Computed values

## Ba3 Hf2 O9 Pb1 (P-3m1, no. 164)
r2SCAN meta-GGA results
V/N: 14.9 Å3/atom

## Cd6PdO8 (Fm-3m)
r2SCAN meta-GGA results
V/N: 13.5 Å3/atom

## Mg<sub>2</sub>As<sub>2</sub>O<sub>7</sub>·2H<sub>2</sub>O (P2<sub>1</sub>/c, no. 14)
r2SCAN meta-GGA results
V/N: 10.3 Å3/atom
experiment: volume = 10.29 Å³/atom (296 K, diffraction)

## Cd1 Cu1 F6 Li2 (C2/c, no. 15)
r2SCAN+U results
V/N: 12.0 Å3/atom